formula; space group; case; method; remark; calculated Eg [eV]; experimental value
FeTi2S2Se2; C2/m, #12; at a pressure of 10 GPa; DFT (PBEsol); -; 0.0; -
PbNb2O6 (lead metaniobate); R3, #146; (0001) in-plane biaxial strain of +1.5%; DFT (PBE); -; 2.6; -
lonsdaleite (carbon); -; at a pressure of 4 GPa; GW (G0W0 from PBEsol); -; 4.4; C (diamond, Fd-3m) at ambient pressure: band gap 5.4 eV (300 K)
In2GeSiO7; Cm, #8; -; GW (G0W0 from PBE); -; 4.4; -
In8SeSTe6; Cmm2, #35; -; HSE06 hybrid DFT; -; 0.4; -
SrZrO3 (strontium zirconate); Amm2, #38; -; HSE06@PBE; -; 5.4; -
WSnS3Te; P21/m, #11; -; r2SCAN+rVV10; -; 0.0; -
A15 trimolybdenum silicide; Pm-3n, #223; -; BLYP; -; 0.0; band gap 0 eV (a metal, no gap)
PtSe2 (platinum diselenide); -; freestanding sheet, lattice fixed to that of HfSe2; DFT (PBE); -; 1.3; -
monoclinic GaAlO3; -; -; PBE0@PBE; -; 5.6; GaAlO3 (alloy, R-3c): band gap 6.45 eV (film, XPS energy-loss onset)
cubic perovskite potassium tin iodide; -; at a pressure of 1.5 GPa; TASK; -; 0.5; -
Ba2LaSbO6; R-3; +0.75% shear strain between [1-100] and [11-20]; DFT (PBEsol); -; 4.0; -
TiMo3C4; C2/m, #12; (001) in-plane biaxial strain of -1%; DFT (PBEsol); -; 0.0; -
CdSn3Cu2O6; P4mm, #99; -; HSE06 hybrid DFT; -; 0.0; -
rock-salt lithium chloride; Fm-3m, #225; uniaxially strained by -0.8% along [001]; GW (G0W0 from PBE); -; 9.1; unstrained LiCl (rock salt, Fm-3m): band gap 9.4 eV (mostly low-temperature values)
In2Te2S; -; freestanding sheet; DFT (PBEsol); -; 0.0; -
HfGeO4 (hafnium germanate); P-421m, #113; -; HSEsol; -; 4.3; -
InGa3O6; R3; +3% biaxial strain in the (0001) plane, other dimensions held; HSE06@PBE; -; 3.4; (In0.25Ga0.75)2O3 (alloy): band gap 4.55 eV (film)
InBN2; P3m1, #156; at a pressure of 4 GPa; GW (G0W0 from PBE); -; 1.6; -
Hf3ZrO8; C2/m, #12; -3% biaxial (001) strain at constant perpendicular cell length; r2SCANh; -; 5.5; -
SnSi3O8; R3m, #160; at a pressure of 5 GPa; GLLB-SC; -; 6.9; -
Sb3GaAs4; P3m1, #156; at a pressure of 2 GPa; DFT (PBEsol); -; 0.0; -
Pb2HfSnO6; Pmm2; -; HSE06 hybrid DFT; -; 3.9; -
PbSiCSn; P3m1; -; DFT (PBEsol); -; 0.0; -
rutile tin dioxide; -; -; GW (G0W0 from PBE); -; 2.4; band gap 3.8 eV (rutile, powder, UV-vis-NIR diffuse reflectance)
InGa3Se4; P3m1, #156; -; GW (G0W0 from PBE); -; 1.3; -
L21 Ni2CuSn; -; -; PW91; -; 0.0; -
MnFeTe2; -; sheet, -2% uniaxial strain in its plane, at right angles to a shortest lattice vector; PW91; -; 0.0; -
VFe2Co; P4/mmm, #123; uniaxially strained by -1.5% along [100]; DFT (PBEsol); doubtful; 0.0; -
Ge3Sn3N8; R3, #146; -; HSE06@PBE; -; 1.8; -
bcc indium; -; at a pressure of 1 GPa; DFT (PBE); -; 0.0; In (phase not stated) at ambient pressure: band gap 0 eV (a metal, no gap)
Mg4As2O9; P-3c1, #165; lattice fixed to that of Mg4Ta2O9; HSE06 hybrid DFT; -; 4.2; -